Pb2OF2 (P42/nmc): theory against experiment

Lattice constant a: experiment: 8.155 Å (diffraction) | calculated: HSE 8.294 Å; GGA-PBEsol 8.155 Å
Density: experiment: 8.16 g/cm³ (single crystal, measured density) | calculated: r²SCAN 8.08 g/cm³; GGA-PBEsol 8.202 g/cm³; r2SCAN+rVV10 8.35 g/cm³; HSE 7.83 g/cm³; GGA-PBE 7.52 g/cm³
Volume: experiment: 19.02 Å³/atom (diffraction) | calculated: HSE 19.86 Å³/atom; r²SCAN 19.24 Å³/atom; GGA-PBE 20.68 Å³/atom; GGA-PBEsol 18.97 Å³/atom; SevenNet-0 (machine-learned potential) 20.72 Å³/atom; SevenNet-l3i5 (machine-learned potential) 20.74 Å³/atom; r2SCAN+rVV10 18.63 Å³/atom
Lattice constant c: experiment: 5.722 Å (diffraction); 5.722 Å (single crystal, X-ray diffraction) | calculated: HSE 5.772 Å; GGA-PBEsol 5.704 Å